rhombohedral TiMoCrAl2C2 in R3m was studied in r2SCAN, where its E_form equals -0.41 eV per atom.
tetragonal CsGa2Ta8Te8 in P4/m was studied in r2SCAN, where its E_form equals -0.51 eV per atom.
When Y3Al5O12 (Ia-3d) is measured, the formation enthalpy is -7177 kJ/mol (298 K, calorimetry). Within r2SCAN, YAG (Y3Al5O12) in Ia-3d is found to have an E_form of -3.58 eV per atom.
orthorhombic Ni2VPb in Cmcm was studied in r2SCAN, where its E_form equals -0.05 eV per atom.
Ba2GaSbO6 in Fm-3m was studied in HSE06, where its E_form equals -2.23 eV per atom.
orthorhombic ScGaN2 in Pna21 was studied in r2SCAN, where its E_form equals -1.23 eV per atom.
monoclinic La2Pt6Ga in C2/m was studied in r2SCAN, where its E_form equals -1.04 eV per atom.
Within r²SCAN+rVV10, orthorhombic HfTe4 in Cccm is found to have an E_form of -0.50 eV per atom.
tetragonal Ca12Si3O16(OH)4 in P-4 was studied in r2SCAN, where its E_form equals -2.93 eV per atom.
Within r²SCANh, tetragonal Ga16CON14 in P-4m2 is found to have an E_form of -0.66 eV per atom.
orthorhombic SrCaNi in Cmcm was studied in r2SCAN, where its E_form equals -0.02 eV per atom.
Within r²SCAN+rVV10, rhombohedral Mg3VS4 in R-3m is found to have an E_form of -1.59 eV per atom.
K3TlSnS4 in P-43n was studied in r²SCAN+rVV10, where its E_form equals -1.04 eV per atom.
tetragonal Ni3GeSi5 in P4/nmm was studied in r2SCAN, where its E_form equals -0.31 eV per atom.
cubic Ti2OsAl in Fm-3m was studied in r2SCAN, where its E_form equals -0.51 eV per atom.
When Sb4O6 (phase not stated) is measured, the formation enthalpy is -1441 kJ/mol (298.15 K). Within HSE06+D3, Sb2O3 in Pnma is found to have an E_form of -1.27 eV per atom.
Within r²SCANh, pyrochlore La2Ir2O7 is found to have an E_form of -2.21 eV per atom.
orthorhombic TaNiP in Pnma was studied in PBEsol, where its E_form equals -0.87 eV per atom.
Within r2SCAN, triclinic ScPaHf23Si7O64 in P1 (NM calculation) is found to have an E_form of -3.60 eV per atom.
trigonal AgHfTi2S6 in P-31m was studied in r2SCAN, where its E_form equals -1.42 eV per atom.
Within r²SCAN+rVV10, Ga7AlP8 in F-43m is found to have an E_form of -0.54 eV per atom.
triclinic Ni2RuWRe2O11F in P-1 was studied in r2SCAN, where its E_form equals -1.70 eV per atom.
Within r2SCAN, triclinic AlHf6Ge13O38(AsO4) in P1 is found to have an E_form of -2.35 eV per atom.
Within r2SCAN, orthorhombic NiRh3O8 in Pmmm is found to have an E_form of -0.90 eV per atom.
Within r²SCANh, Cs8Hf2Zr2Ti11GeO35Te in P1 is found to have an E_form of -3.06 eV per atom.
CrB4 in Pnnm was studied in r2SCAN, where its E_form equals -0.27 eV per atom.
Within r²SCAN+rVV10, Na4Mo3As3H in P63/m is found to have an E_form of -0.33 eV per atom.
L21 Ru2HfSn was studied in r²SCAN+rVV10, where its E_form equals -0.72 eV per atom.
Within r²SCAN+rVV10, rhombohedral Cs2Li6HfTe6 in R-3 is found to have an E_form of -1.09 eV per atom.
rhombohedral Co3Ir in R-3m was studied in r2SCAN, where its E_form equals 0.05 eV per atom.
trigonal In2Ti2Nb2N3 in P-3m1 was studied in r2SCAN, where its E_form equals -1.15 eV per atom.
Within r2SCAN, orthorhombic Ca2CdO3 in Cmcm is found to have an E_form of -2.49 eV per atom.